First-principles data

Compound  Space group  Case  Functional  Remark  Result  experimental value
ZnVO$_3$  No. 2  -  r2SCAN+U  -  V magnetic moment 0.74 Bohr magnetons  -
SrMg3SnN4  I41/a  -  DFT (r2SCAN)  -  Sn 5s PDOS per atom integrated over occupied states 1.0; band center ε_5s − E$_{VBM}$ of occupied Sn states -8.21 eV; Sn 5p PDOS per atom integrated over occupied states 1.3; band center ε_5p − E$_{VBM}$ of occupied Sn states -2.97 eV; N 2p PDOS per atom integrated over occupied states 4.8; band center ε_2p − E$_{VBM}$ of occupied N states -1.54 eV  -
BaAu$_2$Br$_8$  No. 97  -  r2SCAN+rVV10 shifted to the HSE06 gap  -  refractive index for 589 nm light polarised normal to the c axis 2.54; refractive index n in the crystallographic c direction at λ = 589 nm 3.24  -
Cu$_2$VO$_4$(OH)  No. 19  -  DFT (r2SCAN)  -  average volume per atom 11 Å³ per atom  volume 10.77 Å³/atom (293 K, diffraction)
CuZn$_2$AlS$_4$  No. 121  -  DFT (r2SCAN)  -  E(VB) − E(VB−1) 0.05 eV  -
Sr$_3$In  No. 123  -  DFT (r2SCAN)  -  nearest-neighbour bond length d(Sr–In) 3.51 Å; nearest-neighbour Sr–Sr distance 3.88 Å  -
CoVAsO$_6$  No. 163  -  r2SCAN+U  -  mean Bader basin volume V$_{Bader}$ of Co 9.4 Å³; mean Bader basin volume V$_{Bader}$ of V 6.1 Å³; mean Bader basin volume V$_{Bader}$ of As 5.7 Å³; mean Bader basin volume V$_{Bader}$ of O 11.5 Å³  -
Ca$_3$Co$_2$Si$_4$O$_{14}$  No. 15  -  r2SCAN+U  -  mean Bader basin volume V$_{Bader}$ of Ca 12.3 Å³; mean Bader basin volume V$_{Bader}$ of Co 8.0 Å³; mean Bader basin volume V$_{Bader}$ of Si 2.8 Å³; mean Bader basin volume V$_{Bader}$ of O 14.6 Å³  -
Ca$_2$MgPd$_4$Sb$_3$  No. 115  -  DFT (r2SCAN)  -  calcium 3d density of states at the Fermi energy per eV per calcium atom 0.32; palladium 4d density of states at the Fermi energy per eV per palladium atom 0.29; antimony 5s density of states at the Fermi energy per eV per antimony atom 0.041; antimony 5p density of states at the Fermi energy per eV per antimony atom 0.53  -
Sr3Ce2UP6  No. 12  -  r2SCAN+rVV10  -  nearest-neighbour bond length d(U–P) 2.77 Å; nearest-neighbour bond length d(Ce–P) 2.89 Å; nearest-neighbour bond length d(Sr–P) 3.07 Å  -
Dy3Ir3Ga8  Immm  -  DFT (r2SCAN)  -  average partial charge on dysprosium by Bader partitioning 1.60 e; average partial charge on iridium by Bader partitioning -1.26 e; average partial charge on gallium by Bader partitioning -0.12 e  -
Np$_2$TcIr$_3$P$_4$  No. 115  -  DFT (r2SCAN)  -  occupied Ir 5d band centre relative to E$_F$ -3.81 eV; P 3p PDOS per atom integrated over occupied states 3.4; occupied P 3p band centre relative to E$_F$ -5.21 eV  -
BaAu$_2$Si$_2$  No. 70  -  DFT (r2SCAN)  -  L* value 74; CIELAB a* (+ red, − green) 0.00; CIELAB yellow-blue coordinate b* -1; chroma C* 1  -
Y$_2$CuGeBi  No. 194  -  DFT (r2SCAN)  metallic, and in good metals electrons carry most of the heat  Pugh ratio (K/G) 1.63; longitudinal sound velocity 4.41 km/s; v$_t$ 2.56 km/s; mean acoustic wave velocity 2.84 km/s; characteristic Debye temperature Θ 294 K; theoretical minimum κ$_L$ 0.64 W m-1 K-1  -
La6Ru2N  P21/c  -  DFT (r2SCAN)  -  E$_{form}$ -0.5 eV/atom  -
Cu$_5$Zn  No. 12  -  DFT (r2SCAN)  -  nearest-neighbour Cu–Cu distance 2.53 Å; nearest-neighbour bond length d(Cu–Zn) 2.55 Å  -
Tm2YbS4  Pnma  -  DFT (r2SCAN)  -  Tm 5d PDOS per atom integrated over occupied states 1.8; Yb 5d PDOS per atom integrated over occupied states 1.6; Yb 4f PDOS per atom integrated over occupied states 13.7; occupied Yb 4f band centre relative to E$_F$ -0.18 eV; S 3p PDOS per atom integrated over occupied states 4.7; occupied S 3p band centre relative to E$_F$ -4.19 eV  -
NbFeRuIr  Pmmm  99Ru Mössbauer spectrum  DFT (r2SCAN)  -  isomeric shift of ruthenium referred to Ru metal -0.08 mm/s; quadrupole coupling eQV_zz at the Ru site -0.49 mm/s; V$_{zz}$(Ru) -6.35 ×10²¹ V/m²; η$_Q$(Ru) 0.96  -
Sr$_3$In$_2$Sn$_4$  No. 12  -  DFT (r2SCAN)  -  ε$_2$^inter(3 eV) 17; ε$_2$^inter(5 eV) 4.9  -
LiCdAsS$_4$  No. 82  -  r2SCAN + spin-orbit coupling  -  r²SCAN energy gap with spin-orbit interaction 2.41 eV  -
TiMn$_2$C  No. 129  -  DFT (r2SCAN)  -  theoretical band gap 0.0 eV  -
Co$_4$InO$_8$  No. 12  -  r2SCAN+U  -  V$_{zz}$(In) -9.51 ×10²¹ V/m²; η$_Q$(In) 0.49; In NQCC (absolute value) 178 MHz; max. NQR freq. (In) 29.0 MHz  -
C$_{10}$H$_{22}$N$_4$O$_{10}$  No. 5  -  r2SCAN+rVV10 shifted to the HSE06 gap  -  static refractive index n(0) 1.65; clamped-ion dielectric permittivity ε(∞) 2.72; refractive index at a wavelength of 589 nm 1.68; double refraction at long wavelengths 0.176; 589 nm birefringence 0.200; Abbe number (ν$_d$) 28  -
BaCa$_2$Ti$_2$O$_7$  No. 139  -  DFT (r2SCAN)  -  bulk modulus B$_0$ 160 GPa  -